B1 RbF: theory against experiment

Formation energy. Calculations give -2.861 eV/atom with B3LYP, -2.649 eV/atom with PBE, -2.87 eV/atom with r2SCAN, -2.727 eV/atom with HSE06, -2.709 eV/atom with SevenNet-l3i5 (machine-learned potential), -2.888 eV/atom with optB88-vdW, -2.852 eV/atom with LDA, -2.634 eV/atom with MS2, -2.931 eV/atom with PET-OMATPES (a learned potential that was trained on r2SCAN), at its own relaxed structure and not DFT's, -2.87 eV/atom with RPA, on the r2SCAN structure, -2.919 eV/atom with r2SCAN+D3, -2.818 eV/atom with optB86b-vdW, -2.745 eV/atom with PBE0 and -2.66 eV/atom with PBEsol. Experiment gives -133.23 kcal/mol, or -2.8887 eV/atom (formation enthalpy, 298 K), -549.3 kJ/mol, or -2.847 eV/atom (formation enthalpy, 298 K) and -558 kJ/mol, or -2.89 eV/atom (formation enthalpy, 298 K, thermochemical tables).

Young's modulus. Calculations give 32.5 GPa with revPBE+D3, 38 GPa with optB86b-vdW, 27.5 GPa with RPBE, 37.2 GPa with PBEsol, 38 GPa with rev-vdW-DF2, 33.89 GPa with PBE, 35.5 GPa with HSE06, 34.7 GPa with revTPSS, 42.4 GPa with LAK, 38 GPa with r2SCAN+rVV10, 43.5 GPa with LDA, 36.7 GPa with r2SCAN, 37.4 GPa with MS2 and 32.44 GPa with MACE-MPA-0 (machine-learned potential). In the lab it is 33.35 GPa (NaCl structure, polycrystal, 298 K, Voigt-Reuss-Hill average of single-crystal constants, from single-crystal elastic constants).

Bulk modulus. Calculations give 19.3 GPa with revPBE, 30.4 GPa with RPA, on the r2SCAN structure, 38.4 GPa with LDA, 24.7 GPa with PBEsol, Reuss's bound at 300 K, on the crystal relaxed again in that, 18.9 GPa with RPBE, 27.1 GPa with PBE0, 25.03 GPa with PBE, 27.03 GPa with PBE+D3(BJ), 23.15 GPa with MACE-MPA-0 (machine-learned potential), 21 GPa with PET-OMat, Reuss's bound at 300 K, on a structure that the potential relaxed and DFT didn't, 36.1 GPa with LAK, 26.8 GPa with HSE06, 32 GPa with r2SCAN+D3 and 29 GPa with PBEsol. Measurements give 30.1 GPa (4.2 K).

Density. Calculations give 3.666 g/cm³ with PBE, 3.68 g/cm³ with B3LYP, 3.93 g/cm³ with r2SCAN0, 3.98 g/cm³ with r2SCAN+U+rVV10, 3.77 g/cm³ with PBE0, 3.88 g/cm³ with r2SCAN+U, 3.88 g/cm³ with r2SCAN, 3.932 g/cm³ with PBEsol, 3.77 g/cm³ with HSE06 and 3.98 g/cm³ with r2SCAN+rVV10. Measurements give 3.843 g/cm³ (rock salt, 300 K, X-ray density) and 3.8665 g/cm³ (NaCl structure).

TO phonon. Calculations give 108 cm⁻¹ with RPBE, 160 cm⁻¹ with r2SCAN+D4, 147 cm⁻¹ with PBEsol, 172 cm⁻¹ with LDA, 159 cm⁻¹ with optB86b-vdW, 128 cm⁻¹ with BLYP, 150 cm⁻¹ with vdW-DF-cx, 157 cm⁻¹ with r2SCAN, 110 cm⁻¹ with revPBE, 140 cm⁻¹ with HSE06, 140 cm⁻¹ with PBE0, 160 cm⁻¹ with r2SCAN0, 132 cm⁻¹ with PBE and 138 cm⁻¹ with B3LYP. Measurements give 154 cm⁻¹ (table mostly at 300 K).

Grüneisen parameter at 300 K. Calculations give 1.502 with LDA, 1.763 with PET-OMAD-S (machine-learned potential), 1.657 with PBEsol and 1.684 with PBE. Measurements give 1.37 (NaCl structure, 298 K, thermal expansion data), 1.411 (rock salt, single crystal, 295 K, ultrasonic pulse) and 1.41 (298.15 K, thermodynamic).